DFT results

Al2 Au2 Zn1 (P-3m1) was studied in DFT-r2SCAN, where its magnetization M equals 0.00 μB/atom.
Ga4 Ni3 Pt1 (R3) was studied in DFT-r2SCAN, where its magnetization M equals 0.00 μB/atom.
MnNi3Ge2 (P63/mmc) was studied in DFT-r2SCAN, where its magnetization M equals 0.00 μB/atom.
Within DFT-r2SCAN, Hg2 Sr3 (P4/mbm) is found to have a magnetization M of 0.00 μB/atom.
Within r2SCANh, Ca3In2Ge3O12 (Ia-3d) is found to have a magnetization M of 0.00 μB/atom.
Se4 Si1 Zn2 (I-4) was studied in DFT-r2SCAN, where its magnetization M equals 0.00 μB/atom.
In1 S1 (P6_3/mmc) was studied in HSE06+D3, where its magnetization M equals 0.00 μB/atom.
S1 Si1 (Cmcm) was studied in DFT-r2SCAN, where its magnetization M equals 0.00 μB/atom.
Within r2SCAN+rVV10, perovskite GdTiO3 is found to have a magnetization M of 1.20 μB/atom. In experiments on GdTiO3 (Pnma), the net moment is 1.2 μB/atom (by magnetometry, on a single crystal).
Within r2SCAN+rVV10, Se5 Y1 (Cmcm) is found to have a magnetization M of 0.00 μB/atom.
Within r2SCAN+rVV10, K1 Te2 Y1 (R-3m) is found to have a magnetization M of 0.00 μB/atom.
Cs4 Fe1 Mo3 O12 (Cc) was studied in r2SCAN+U, where its magnetization M equals 0.00 μB/atom.
Within DFT-r2SCAN, O1 Se1 Th1 (P4/nmm) is found to have a magnetization M of 0.00 μB/atom.
Within DFT-r2SCAN, Ge1 Ni2 Sr1 (P6_3/mmc) is found to have a magnetization M of 0.00 μB/atom.
Within DFT-r2SCAN, O1 Zr3 (R-3c) is found to have a magnetization M of 0.00 μB/atom.
Within DFT-r2SCAN, K2 O3 Pb2 (I2_13) is found to have a magnetization M of 0.00 μB/atom.
Within r2SCAN+rVV10, Al1 H6 Li1 Mg1 (P321) is found to have a magnetization M of 0.00 μB/atom.
Within DFT-r2SCAN, Co1 La6 Sn2 (Amm2) is found to have a magnetization M of 0.00 μB/atom.
Ir1 Mn3 Zr2 (R-3m) was studied in DFT-r2SCAN (remark: the magnetic order is undecided), where its magnetization M equals 0.41 μB/atom.
Ir1 Mg2 Sn1 (P6_3/mmc) was studied in DFT-r2SCAN, where its magnetization M equals 0.00 μB/atom.
Within r2SCAN+rVV10, Mg2 Te3 Zn1 (Cmc2_1) is found to have a magnetization M of 0.00 μB/atom.
Al1 S1 (R-3m) was studied in HSE06+D3, where its magnetization M equals 0.00 μB/atom.
Cd3 Se4 Zn1 (I-42m) was studied in DFT-r2SCAN, where its magnetization M equals 0.00 μB/atom.
Within r2SCAN+D4, S1 Si1 Te1 (P2_1/c) is found to have a magnetization M of 0.00 μB/atom.
CaAgVO4 (Pnma) was studied in r2SCAN+U, where its magnetization M equals 0.00 μB/atom.
Within DFT-r2SCAN, As1 Sc3 Te3 (I4_132) is found to have a magnetization M of 0.00 μB/atom.
Nb2 O9 Sr4 (P6_3/m) was studied in DFT-HSE06, where its magnetization M equals 0.00 μB/atom.
Mo5 Rh1 V6 (Immm) was studied in DFT-r2SCAN, where its magnetization M equals 0.00 μB/atom.
Within DFT-r2SCAN, SmRh (Pm-3m) (remark: 4f moments left out) is found to have a magnetization M of 0.00 μB/atom.
Al4 As4 S1 Zn1 (R3m) was studied in DFT-r2SCAN, where its magnetization M equals 0.00 μB/atom.
Within DFT-r2SCAN, Br4 Cl1 Ta1 (P-1) is found to have a magnetization M of 0.00 μB/atom.
Within DFT-r2SCAN, L12 TaCo3 (Pm-3m) is found to have a magnetization M of 0.46 μB/atom.